Crystal; Symmetry; Case; Functional; Remark; Result; experiment
GaAl₃N₄; Pm, monoclinic; -; SevenNet-0 (machine-learned potential); -; cell volume per atom 10.9 Å3/atom; -
ZrSi₃C₂Ge₂; P3m1, trigonal; -; rVV10; -; cell volume per atom 15.6 Å3/atom; -
HgSn3; P63/mmc; -; DFT-PBEsol; -; "density 9.056 g/cm³; mean nearest-neighbor separation 3.268 Å; lattice constant a 6.551 Å; cell length c 5.493 Å; average Hg-site bond length (12 nearest neighbors) 3.303 Å"; -
In₂AlAsSb₂; Pm, monoclinic; +0.5% biaxial strain in the (010) plane; DFT-PBE; -; "longest Al–neighbour distance in the first coordination sphere 2.736 Å; strain along the (010) plane normal -0.307 %"; -
cubic perovskite BaZrO₃; -; +2.25% uniaxial strain along [001]; GW (G0W0@PBEsol); -; calculated band gap Eg 4.63 eV; unstrained BaZrO3 (Pm-3m): band gap = 5.02 eV (powder, diffuse reflectance)
Si2GeN4; P21/m; -; DFT-PBEsol; -; cell volume per atom 11.1 Å3/atom; -
ZrCl₄; P2/c, monoclinic; -; DFT (LDA); -; calculated band gap Eg 3.44 eV; -
IrCoGeSi; P21; +2% uniaxial strain along [001], other dimensions held; DFT-r2SCAN; -; "total energy per atom referenced to zero strain 2.297 meV atom⁻¹; axial stress under uniaxial loading (tensile positive) 2.921 GPa"; -
VNbO₄; Cmmm, orthorhombic; +3% biaxial strain in the (010) plane, other dimensions held; vdW-DF-cx; -; "DOS within ~0.2 eV of EF 0.597 states/eV per atom; electron spin polarization in an energy window around EF 85.89 %; max. atomic spin moment ms 1.597 μB"; -
WMo3N4; C2/m; +1.5% uniaxial strain along [010]; DFT-r2SCAN; -; cell volume per atom 10.1 Å3/atom; -
Sn3Hf3N8; Imm2; -; MACE-MPA-0 (machine-learned potential); -; bulk modulus K 164 GPa; -
TiVO4; Cmmm; +0.5% uniaxial strain along [001]; DFT-PBEsol; -; "lattice constant a 6.430 Å; b-axis lattice constant 6.491 Å; cell length c 2.889 Å; density 4.484 g/cm³; mean nearest-neighbor separation 1.922 Å; min. V–1NN distance 1.913 Å"; -
Hg₄SSe₃; P3m1, trigonal; +2.4% biaxial strain in the (0001) plane; DFT-r2SCAN; -; cell volume per atom 29.6 Å3/atom; -
ScFeRh; Imma; -; PET-OMat-S (machine-learned potential); -; "shear modulus (VRH average) 55.68 GPa; polycrystalline Young's modulus (Hill) 142.8 GPa; Poisson's ratio (Hill) 0.282; polycrystalline longitudinal sound velocity 5.025 km/s; transverse elastic wave velocity in the polycrystal 2.767 km/s; θD from elastic constants 368.2 K"; -
TaNb₂W₃C₅; Cm, monoclinic; -; DFT-r2SCAN; -; cell volume per atom 11.7 Å3/atom; -
GeSi₆; R3m, rhombohedral; -1% biaxial strain in the (0001) plane; DFT (LDA); doubtful: a label or description may not fit the structure that was computed; effective mass of electrons 0.26 m₀; -